Computed values

Crystal & Space group & System & Theory & Remark & Result & experiment \\
\hline
Sr4Te3 & R-3m & 1 GPa & HSE06 & - & average volume per atom 39.8 Å³ per atom & - \\
Ca2ScTaO6 & R-3 & - & PBEsol & - & hole conductivity effective mass (directional harmonic mean) 0.722 m0; G_VRH 37.66 GPa; Young's modulus E in the Hill approximation 104.8 GPa; C11 311.0 GPa; C12 130.0 GPa & - \\
Zr3ZnAl2 & P4/mmm & - & AM05 & - & average volume per atom 18.4 Å³ per atom & - \\
TiGaSi & Cmcm & - & HSE06 & - & min. optical phonon freq. at Γ (imag. as negative) 106.9 cm-1 & - \\
AgAt & F-43m & - & PBEsol & - & average volume per atom 36.5 Å³ per atom & - \\
antiperovskite Sc3InN & Pm-3m & -2.4% uniaxial deformation along [110] & optB88-vdW & - & average volume per atom 17.4 Å³ per atom & unstrained Sc3InN (Pm-3m): volume = 17.60 Å³/atom (diffraction) \\
Li2CdI4 & P-42m & biaxially strained by +1.2% in the (001) plane & LDA & - & average volume per atom 33.2 Å³ per atom & - \\
Ti2As & P-62m & - & r2SCAN & - & cell length a 6.794 Å; lattice parameter c 3.593 Å; D_calc 5.919 g/cm³; mean nearest-neighbour (NN) spacing 2.592 Å & - \\
KTlTeSe4 & Cm & - & MN12-SX & - & computed E_g (direct) 1.694 eV & - \\
SrPb5Te6 & C2/m & biaxially strained by +3% in the (010) plane & PET-MAD-S 1.6 (machine-learned potential) & - & strain energy E_s 13.24 meV per atom; average in-plane stress (tensile positive) 1.896 GPa & - \\
TaIr3Al2 & P4/mmm & - & PBEsol & doubtful & electron-phonon interaction constant lambda 0.302 & - \\
zircon-type ScVO4 & I41/amd & at 2 GPa & HSE06 & - & computed VBM–CBM gap 4.27 eV & ScVO4 (I41/amd) at ambient pressure: optical gap = 3.49 eV (77 K, lowest band of the luminescence excitation spectrum) \\
Ba2RuZnO6 & Fm-3m & +1% uniaxial deformation along [111] & LDA & not the ground state & near-Fermi-level density of states (DOS, window half-width ≈ 0.2 eV) 0.597 states/eV per atom; spin polarisation near the Fermi level 65.17 %; maximum local spin moment 1.065 Bohr magnetons & - \\
CsRbIn2Br6 & Cm & - & MS0 & doubtful & hole conductivity effective mass (directional harmonic mean) 1.904 m0 & - \\
Ta3Ir6CuAu2 & Immm & - & PBEsol & - & average volume per atom 15.0 Å³ per atom & - \\
LuAsS2 & Cm & - & PET-MAD-S 1.6+D3(BJ) (machine-learned potential) & - & average volume per atom 25.1 Å³ per atom & - \\